Computed values

Ca₂ZrO₄ (calcium zirconium oxide) (P2₁/c, monoclinic) by HSE06 hybrid DFT -> theoretical band gap 5.6 eV
tetragonal FeBiO₃, element: Fe by PBEsol+U+V (U and V by linear response) -> band gap by PBEsol+U+V 1.74 eV
Tl₂ThCl₆ (thallium thorium chloride) (P312, trigonal) by HSE06 hybrid DFT -> theoretical least direct gap 4.15 eV
CuSiB₆ (R3̄m, rhombohedral) by r2SCAN+rVV10 -> volume 9 Å³/atom
SnY₂ICl (P2/m, monoclinic) by r2SCAN meta-GGA -> volume 33 Å³/atom
PtThF6 (I41/a) by r2SCAN+rVV10 -> volume 15 Å³/atom
Pa-Pt-In compound Pa₂Pt₂In (P4/mbm, tetragonal) by r2SCAN meta-GGA -> formation energy -1.0 eV/atom
ScPd2Ga (Fm-3m) by r2SCAN meta-GGA -> net magnetic moment 0.0 μB/atom
GeNb₂O₇ (C2/c, monoclinic) by GGA-PBEsol -> net magnetic moment 0.0 μB/atom
FeBeSi (iron beryllium silicide) (P4/nmm, tetragonal) by r2SCAN meta-GGA -> bulk modulus 200 GPa
Rh7Ge (P-6m2) by r2SCAN meta-GGA -> formation energy -0.1 eV/atom
Mg3Ni2Cu3Sb3 (P3m1) by r2SCAN meta-GGA -> volume 18 Å³/atom
NaOs₂P₂ (sodium osmium phosphide) (I4/mmm, tetragonal) by r2SCAN meta-GGA -> volume 16 Å³/atom
Fe₃CoCaNa₃O₈ (P4̄, tetragonal) by r2SCAN meta-GGA -> volume 13 Å³/atom
SrAgP (strontium silver phosphide) (P6̄m2, hexagonal) by HSEsol -> volume 23 Å³/atom; vs experiment: SrAgP (P63/mmc): volume 23.09 Å³/atom (diffraction)
NaAcTe₂ (sodium actinium telluride) (Fm3̄m, cubic) by r2SCAN+rVV10 -> volume 32 Å³/atom